First-principles data

[DFT-PBEsol] KPdF3 in Pm-3m: shear modulus (VRH average) = 20.21 GPa, E_VRH = 55.86 GPa, C11 = 134.5 GPa, C12 = 51.17 GPa, C44 = 11.87 GPa, Poisson's ratio from the Hill-averaged bulk and shear moduli = 0.382
[EAM (force field)] Cu1 Mo2 in P-3m1, No. 164: shear modulus (VRH average) = 36.70 GPa, E_VRH = 99.56 GPa, C11 = 157.5 GPa, C12 = 102.7 GPa, C13 = 77.22 GPa, C33 = 211.8 GPa
[PET-OMat-S (machine-learned potential)] B2 N1 P1 in P3m1, No. 156: shear modulus (VRH average) = 179.6 GPa, E_VRH = 419.3 GPa, C11 = 426.5 GPa, C12 = 76.83 GPa, C13 = 75.83 GPa, C33 = 602.1 GPa
[vdW-DF-cx] tin monotelluride in R-3m, No. 166, in the unit cell of GeTe: shear modulus (VRH average) = 33.24 GPa, E_VRH = 88.14 GPa, Poisson's ratio from the Hill-averaged bulk and shear moduli = 0.326, longitudinal sound velocity v_l (polycrystalline) = 4.180 km s⁻¹, v_t (polycrystal) = 2.124 km s⁻¹, Θ_D (elastic) = 234.1 K; vs experiment: unstrained SnTe (Fm-3m): shear modulus 19.7 GPa (ultrasonic pulse echo), Young's modulus 51.2 GPa (ultrasonic pulse echo), Poisson's ratio 0.267 (isotropic average of measured elastic constants), longitudinal speed of sound 3250 m/s (ultrasonic pulse echo), transverse speed of sound 1.75 km/s (ultrasonic pulse echo); unstrained SnTe (cubic, Fm-3m): Debye temperature 132 K
[PET-OMAD-S (machine-learned potential)] NbGe2 in Cmcm: shear modulus (VRH average) = 50.48 GPa, E_VRH = 134.5 GPa, E − E(Fddd) = 143.8 meV per atom, Poisson's ratio from the Hill-averaged bulk and shear moduli = 0.333, longitudinal sound velocity v_l (polycrystalline) = 4.979 km s⁻¹, v_t (polycrystal) = 2.493 km s⁻¹
[PET-OMAD-S (machine-learned potential)] ordered Ga0.5Al0.5Sb in P-4m2, No. 115: shear modulus (VRH average) = 27.83 GPa, E_VRH = 69.99 GPa, C11 = 90.65 GPa, C12 = 17.57 GPa, C13 = 35.63 GPa, C33 = 73.45 GPa
[PET-MAD-S 1.6 (machine-learned potential)] Cd1 Na2 Si1 in F-43m, No. 216: shear modulus (VRH average) = 17.73 GPa, E_VRH = 46.15 GPa, C11 = 58.92 GPa, C12 = 28.55 GPa, C44 = 19.67 GPa, Poisson's ratio from the Hill-averaged bulk and shear moduli = 0.301
[MACE-MPA-0 (machine-learned potential)] S3 Se2 Te1 Zn6 in P3m1, No. 156: shear modulus (VRH average) = 25.17 GPa, E_VRH = 65.79 GPa, C11 = 95.37 GPa, C12 = 38.07 GPa, C13 = 32.98 GPa, C33 = 112.8 GPa
[rigid-ion Morse (force field)] Ca3ZnO4 in Pm-3m: shear modulus (VRH average) = 70.61 GPa, E_VRH = 178.3 GPa, C11 = 269.7 GPa, C12 = 52.59 GPa, C44 = 52.58 GPa, Poisson's ratio from the Hill-averaged bulk and shear moduli = 0.262
[DFT (LDA)] wurtzite cadmium telluride: shear modulus (VRH average) = 13.50 GPa, E_VRH = 36.95 GPa, C11 = 66.11 GPa, C12 = 40.54 GPa, C13 = 33.15 GPa; vs experiment: CdTe (F-43m): shear modulus 13.9 GPa (polycrystal); CdTe (zincblende, F-43m): Young's modulus 37 GPa
[MACE-MPA-0 (machine-learned potential)] Pt5 Ta3 W2 in P4/mmm, No. 123: shear modulus (VRH average) = 127.8 GPa, E_VRH = 334.5 GPa, C11 = 466.0 GPa, C12 = 197.7 GPa, C13 = 204.4 GPa, C33 = 481.7 GPa
[CHGNet 0.3.0 (machine-learned potential)] B2 RuV in Pm-3m: shear modulus (VRH average) = 20.07 GPa, E_VRH = 58.12 GPa, C11 = 217.6 GPa, C12 = 170.8 GPa, C44 = 18.10 GPa, Poisson's ratio from the Hill-averaged bulk and shear moduli = 0.448
[MACE-MPA-0 (machine-learned potential)] NbRuMo in P3m1: shear modulus (VRH average) = 68.91 GPa, E_VRH = 190.2 GPa, C11 = 390.7 GPa, C12 = 280.4 GPa, C13 = 184.8 GPa, C33 = 333.0 GPa
[PET-OMat-S+D3(BJ) (machine-learned potential)] In2TeSe in R3m: shear modulus (VRH average) = 12.75 GPa, E_VRH = 32.96 GPa, C11 = 55.39 GPa, C12 = 19.99 GPa, C13 = 14.45 GPa, C33 = 36.25 GPa
[EAM (force field)] tantalum metal in Im-3m, No. 229, pressure: 2 GPa: shear modulus (VRH average) = 68.33 GPa, E_VRH = 184.1 GPa, C11 = 266.1 GPa, C12 = 168.6 GPa, C44 = 85.68 GPa, Poisson's ratio from the Hill-averaged bulk and shear moduli = 0.347; vs experiment: Ta (Im-3m) at ambient pressure: shear modulus 68.9 GPa, Young's modulus 186 GPa (wire), C12 161 GPa (single crystal, 300 K); Ta (bcc, Im-3m) at ambient pressure: C11 267 GPa (single crystal, 298 K); Ta (body-centered cubic, Im-3m) at ambient pressure: Poisson's ratio 0.35; Ta (cubic, Im-3m) at ambient pressure: C44 82.6 GPa (single crystal, 298 K)
[PET-OMAD-S (machine-learned potential)] ordered Si0.3Ge0.7 in R3m, No. 160: shear modulus (VRH average) = 43.17 GPa, E_VRH = 107.6 GPa, C11 = 135.6 GPa, C12 = 42.54 GPa, C13 = 34.71 GPa, C33 = 142.8 GPa